Calculated properties

r2SCAN+D3(BJ) predicts that germanium carbide (GeC) [R-3m] (under uniaxial strain of +3% in the [1-100] direction, other dimensions fixed) has a hole effective mass mh* harmonically averaged over directions of 0.280 mₑ.

DFT (r2SCAN) predicts that Al3AsP2 [P3m1] has a hole effective mass mh* harmonically averaged over directions of 0.336 mₑ.

DFT (r2SCAN) predicts that GaN3ScY [P3m1] has a hole effective mass mh* harmonically averaged over directions of 0.665 mₑ.

In the lab, CdTe (zincblende, F-43m) shows a hole mass of 0.63 m_e (300 K). DFT (PBEsol) predicts that wurtzite cadmium telluride [P63mc] has a hole effective mass mh* harmonically averaged over directions of 0.164 mₑ.

DFT (PBE) predicts that zincblende boron phosphide has a hole effective mass mh* harmonically averaged over directions of 0.282 mₑ.

DFT (PBEsol) gives Cd2HgS3 [P3m1] (in the unit cell of HgZn2S3) a hole effective mass mh* harmonically averaged over directions of 0.195 mₑ.

DFT (r2SCAN) gives Ag3Br4Rb [Pm-3m] a hole effective mass mh* harmonically averaged over directions of 0.704 mₑ.

DFT (PBEsol) gives rock-salt CaTe [Fm-3m] a hole effective mass mh* harmonically averaged over directions of 0.303 mₑ, a shear modulus (VRH average) of 25.62 GPa, a Hill-averaged Young's modulus of 63.52 GPa, an elastic stiffness c11 of 94.56 GPa and an elastic stiffness c12 of 13.74 GPa.

When unstrained ZnO (wurtzite, P63mc) is measured, the hole mass is 0.59 m_e. DFT (r2SCAN) predicts that B3 zinc oxide (under biaxial strain of -1% in the (001) plane) has a hole effective mass mh* harmonically averaged over directions of 0.500 mₑ, a total energy per atom referenced to zero strain of 1.380 meV/atom and an average in-plane normal stress (+ tensile, − compressive) of -0.990 GPa.

DFT-LDA gives AlGa2P2Sb [I-4m2] (in the unit cell of Ga2AlP2As) a hole effective mass mh* harmonically averaged over directions of 0.200 mₑ.

DFT (PBE) predicts that InN3ScY [P3m1] (remark: doubtful) has a hole effective mass mh* harmonically averaged over directions of 0.424 mₑ.

DFT (PBEsol) gives cubic boron arsenide [F-43m] a hole effective mass mh* harmonically averaged over directions of 0.230 mₑ.

As measured, unstrained CuAlO2 (delafossite 3R, R-3m) has a hole mass of 0.9 m_e (single crystal, in the basal plane, 300 K, ARPES). TPSS predicts that delafossite copper aluminum oxide [R-3m] (uniaxial strain ε = +1.5% along [11-20]) (remark: doubtful) has a hole effective mass mh* harmonically averaged over directions of 2.071 mₑ.

DFT (PBEsol) predicts that BeZnS2 [P-4m2] (-0.5% uniaxial strain along [100]) has a hole effective mass mh* harmonically averaged over directions of 0.431 mₑ, a shear modulus (VRH average) of 46.68 GPa, a Hill-averaged Young's modulus of 119.2 GPa, a total energy per atom referenced to zero strain of 0.223 meV/atom and a longitudinal stress in uniaxial tension (+) or compression (−) of -0.625 GPa.

DFT (r2SCAN) predicts that cubic antiperovskite IK3O (external pressure of 6 GPa) has a hole effective mass mh* harmonically averaged over directions of 1.198 mₑ.

DFT-LDA gives boron nitride (BN) [P-6m2] (under biaxial strain of -1.5% in the (0001) plane) (remark: doubtful) a hole effective mass mh* harmonically averaged over directions of 0.857 mₑ.

DFT (PBE) predicts that BaAg2S2 [I4/mmm] has a hole effective mass mh* harmonically averaged over directions of 0.937 mₑ.

WC gives rhombohedral KNbO3 [R3m] (at 4 GPa) (remark: doubtful) a hole effective mass mh* harmonically averaged over directions of 1.452 mₑ.

DFT (r2SCAN) predicts that NaCl-type sodium bromide (external pressure of 2 GPa) has a hole effective mass mh* harmonically averaged over directions of 0.934 mₑ.

In the lab, unstrained SiC (3C, F-43m) shows a hole mass of 0.45 m_e. DFT (PBEsol) predicts that 3C-silicon carbide (uniaxial strain ε = +1% along [110]) has a hole effective mass mh* harmonically averaged over directions of 0.489 mₑ, a total energy per atom referenced to zero strain of 1.282 meV/atom and a longitudinal stress in uniaxial tension (+) or compression (−) of 4.428 GPa.

DFT (PBEsol) gives chalcopyrite lithium aluminum telluride a hole effective mass mh* harmonically averaged over directions of 0.413 mₑ, a shear modulus (VRH average) of 12.31 GPa, a Hill-averaged Young's modulus of 32.46 GPa, an elastic stiffness c11 of 41.40 GPa, an elastic stiffness c12 of 20.27 GPa and an elastic stiffness c13 of 26.38 GPa.

SCAN predicts that delafossite silver indium oxide [R-3m] (under biaxial strain of +1% in the (0001) plane) (remark: doubtful) has a hole effective mass mh* harmonically averaged over directions of 1.276 mₑ.

PBE+D4 predicts that AlGa2InP4 [P-4m2] has a hole effective mass mh* harmonically averaged over directions of 0.231 mₑ.

DFT (PBEsol) predicts that I4Li3Na [Pm-3m] (remark: doubtful) has a hole effective mass mh* harmonically averaged over directions of 0.667 mₑ.